* Li$_2$SnGeSe$_3$S (Cm, #8): hybrid DFT (HSE06) (remark: doubtful: the cell and its end members may not have kept one structure) energy of mixing from Li2SnGeS4 and Li2SnGeSe4 in the Cm structure -0.508 meV/atom
* BeCuAuSiSe$_4$ (I-4, #82): hybrid DFT (HSE06) volume 21.0 Å³ per atom
* Ag$_2$HgSnS$_2$TeSe (Cm, #8): optPBE-vdW volume 28.9 Å³ per atom
* TaPd$_3$ (Pmmn, #59), lattice fixed to that of TaNi$_3$: rMS-RPBEl density of states within about 0.2 eV of the Fermi level 0.416 states/eV per atom
* Hf2CrN3 (Immm), -1.5% biaxial strain in the (001) plane: DFT (PBEsol) magnetic moment 0.35 μB per atom
* tetragonal barium tungstate, at 1.5 gigapascals: DFT (r2SCAN) change in volume -2.240 %
* CdB2O4 (Cccm), +1.6% uniaxial strain along [100]: DFT (PBEsol) lowest optical phonon at the zone centre (negative if imaginary) 43.01 cm⁻¹, mean electronic relative permittivity 3.542, long-wavelength refractive index (mean over directions) 1.882
* Fe$_2$Co (P-3m1, #164): r²SCAN+rVV10 magnetic moment 2.41 μB per atom
* YScIn2N4 (P-42m): DFT (PBEsol) (remark: doubtful) mean electronic relative permittivity 7.063, long-wavelength refractive index (mean over directions) 2.658
* Zr2N (P42/mnm): r²SCAN+SOC density of states within about 0.2 eV of the Fermi level 0.447 states/eV per atom
* ZnCdP4 (Pc), +1.5% shear strain between [010] and [001]: DFT (PBEsol) energy relative to the unstrained cell 0.553 meV/atom, shear stress 0.562 GPa
* Cd$_3$Hg$_2$Se$_5$ (R3m, #160): Stillinger-Weber (force field) (remark: without LO-TO splitting) highest zone-center phonon 256 cm⁻¹
* Ni$_2$ZrGe$_2$ (I4/mmm, #139): DFT (r2SCAN) (remark: without LO-TO splitting) highest zone-center phonon 294 cm⁻¹
* NbW$_2$Mo$_9$ (Immm, #71), (010) plane strained biaxially by -1.5%: DFT (r2SCAN) volume 15.6 Å³ per atom
* KBa$_2$SbO (P4/mmm, #123): DFT-LDA (remark: doubtful: the gap is so narrow that the bands may be crossed or inverted) calculated band gap 0.11 eV
* Mo$_3$IrPt$_2$ (P4/mmm, #123): DFT (PBEsol) phonon-limited resistivity at 300 K 24.3 μΩ cm
* La2ScInN4 (P4/mmm): PET-MAD-S 1.6 (machine-learned potential) formation energy -1.12 eV per atom
* silver aluminum selenide (AgAlSe$_2$) (P-4m2, #115), (001) plane strained biaxially by -1.5%: DFT (PBEsol) (remark: without LO-TO splitting) highest zone-center phonon 397 cm⁻¹
* HfPdGe (P63mc): DFT-LDA density of states within about 0.2 eV of the Fermi level 0.268 states/eV per atom
* hexagonal close-packed zinc, relaxed from Cmcm: r²SCAN+D3(BJ) volume 14.0 Å³ per atom; vs experimental value: volume = 15.21 Å³/atom (diffraction)
* NaLaIn2Cl6 (R3): r²SCAN0+SOC volume 31.9 Å³ per atom
* TaWRu6 (P4/mmm): PET-OMAD-S (machine-learned potential) bulk modulus 297 GPa
* Mg$_2$HfTiN$_4$ (P2/m, #10): PET-OMat-S (machine-learned potential) bulk modulus 195 GPa
* SrCaLa2Cu (P4/mmm): hybrid DFT (HSE06) density of states within about 0.2 eV of the Fermi level 1.416 states/eV per atom
* Ti$_6$Ga$_2$C (P4/mmm, #123), -1% [001] uniaxial strain: DFT (PBEsol) density of states within about 0.2 eV of the Fermi level 1.029 states/eV per atom, energy relative to the unstrained cell 0.681 meV/atom, uniaxial stress, positive in tension -1.494 GPa
* Zr6Ti4AgAu (I4/mmm): EAM (force field) shear modulus (Hill average) 29.39 GPa, Young's modulus (Hill average) 80.88 GPa, elastic constant C11 136.0 GPa, elastic constant C12 94.87 GPa, elastic constant C13 102.0 GPa, elastic constant C33 113.9 GPa
* Rb$_2$TlKH$_4$ (Cmmm, #65), lattice fixed to that of CsRb$_2$KH$_4$: DFT (r2SCAN) lowest optical phonon at the zone centre (negative if imaginary) -242.1 cm⁻¹
* CuTi2As3 (P-4m2), on the lattice of CuHf2As3: hybrid DFT (HSE06) calculated band gap 0.00 eV
* Y$_2$RuCo$_3$ (R-3m, #166): DFT-LDA (remark: doubtful: it includes the strain energy of another functional's geometry) formation energy -0.19 eV per atom
* SrBi2O6 (P-31m), at 6 GPa: DFT (r2SCAN) lattice constant a 5.522 Å, lattice constant c 5.092 Å, density 7.428 g/cm³, mean distance to the nearest neighbour 2.136 Å, shortest distance from O to its first shell of neighbours 2.093 Å, longest distance from O to its first shell of neighbours 2.093 Å; vs experimental value: SrBi2O6 (P-31m) at ambient pressure: a = 5.541, c = 5.34 Å (diffraction)
* Al$_6$P$_2$AsSb$_3$ (P3m1, #156), (11-20) plane strained biaxially by -3%: PET-OMAD-S (machine-learned potential) (remark: without LO-TO splitting) highest zone-center phonon 437 cm⁻¹
* Ag$_2$CdGeS$_3$Se (Cm, #8): PET-OMat-S+D3(BJ) (machine-learned potential) volume 23.4 Å³ per atom